Simulation summary

orthorhombic IrMoO5 in No. 38, -1.2% biaxial strain in the (001) plane
functional: DFT (LDA)
atomic volume: 12.4 Å³/atom

HfMoO4 in Cmmm
functional: LAK
mean density of states in a window of roughly ±0.2 eV centred on E_F: 0.211 states/eV per atom
spin polarization around the Fermi energy: 100 %
highest spin moment of any atom: 1.808 μ_B

WO3 in Pm-3m
functional: DFT-r2SCAN
atomic volume: 13.7 Å³/atom
measured: WO3 (P21/c): volume = 13.24 Å³/atom (diffraction)

trigonal MoSSe in No. 164
functional: HSE06@PBE
calculated minimum vertical band gap: 2.200 eV

CuPt-ordered InGaP2 in R3m
functional: GW (G0W0@PBE)
calculated energy band gap: 1.21 eV
measured: band gap = 1.85 eV (CuPt-ordered, 298 K, ordered alloy, smallest gap observed)

orthorhombic VTaSi2 in No. 25
functional: DFT-PBEsol
mean density of states in a window of roughly ±0.2 eV centred on E_F: 0.511 states/eV per atom
average Fermi velocity: 4.323 10⁵ m/s

hexagonal CrPI in No. 187
functional: DFT-PBE
remark: doubtful: it includes the strain energy of another functional's geometry
E_form: -0.05 eV/atom

NiFe9 in P-6m2
functional: EAM (force field)
G_VRH: 28.51 GPa
isotropic Young's modulus in the Voigt–Reuss–Hill (VRH) scheme: 78.76 GPa
second-order elastic constant C11: 156.2 GPa
second-order elastic constant C12: 128.3 GPa
second-order elastic constant C13: 51.96 GPa
second-order elastic constant C33: 218.1 GPa

rhombohedral GeSi2N4 in No. 160, at 4 GPa
functional: TPSS
atomic volume: 8.7 Å³/atom

monoclinic ZrTi2VS8 in No. 10
functional: DFT-PBE
remark: doubtful: it includes the strain energy of another functional's geometry
E_form: -1.08 eV/atom

cubic In in No. 221
functional: LDA+SOC
atomic volume: 26.3 Å³/atom
measured: In (I4/mmm): volume = 26.02 Å³/atom (diffraction)

GeSe, 2D sheet, +1% biaxial strain in its plane
functional: DFT-PBE
ionisation energy: 4.67 eV

rhombohedral ordered Sn0.25Si0.75 in No. 160, +1% uniaxial strain along [11-20]
functional: DFT-PBEsol
remark: without LO-TO splitting
highest-frequency Γ mode without LO–TO splitting: 463 1/cm

h-BN in No. 194, +2% uniaxial strain along [11-20]
functional: rev-vdW-DF2
remark: without LO-TO splitting
highest-frequency Γ mode without LO–TO splitting: 1320 1/cm
measured: unstrained BN (hexagonal, AA' stacking, P63/mmc): highest zone-centre phonon = 1367 cm⁻¹ (infrared spectroscopy)

monoclinic TaNb7C4N4 in No. 5, +0.8% biaxial strain in the (001) plane
functional: DFT-r2SCAN
mean density of states in a window of roughly ±0.4 eV centred on E_F: 0.521 states/eV per atom
strain energy per atom: 2.280 meV atom⁻¹
average in-plane stress (tensile positive): 4.170 GPa

cubic perovskite BaMoO3 in No. 221, +3% biaxial strain in the (110) plane
functional: DFT-PBE
remark: without LO-TO splitting
highest-frequency Γ mode without LO–TO splitting: 499 1/cm